Calculated properties

YSmCuO4 in I4mm was studied in MACE-MPA-0 (machine-learned potential), where its Voigt–Reuss–Hill shear modulus equals 56.48 GPa, its Young's modulus (Voigt–Reuss–Hill average) equals 150.0 GPa, its c11 equals 264.7 GPa, its c12 equals 140.6 GPa, its c13 equals 69.95 GPa and its c33 equals 236.7 GPa.
ordered In0.25Ga0.75As in Amm2 was studied in r2SCAN, where its calculated lowest direct band-gap energy E_dir equals 0.398 eV. Measurements on In0.25Ga0.75As (alloy, F-43m) find a band gap of 1.18 eV (film, strained on GaAs, optical measurement).
Within PBEsol, TaAlN2 in P-3m1 is found to have a mean density of states in a window of roughly ±0.2 eV centred on EF of 0.220 states/eV per atom and an average Fermi velocity of 5.159 10⁵ m/s.
NbN in Fm-3m (on the lattice of ZrN) was studied in r2SCAN, where its B0 equals 207 GPa. As measured, NbN (Fm-3m) has a bulk modulus of 319 GPa (on a polycrystal).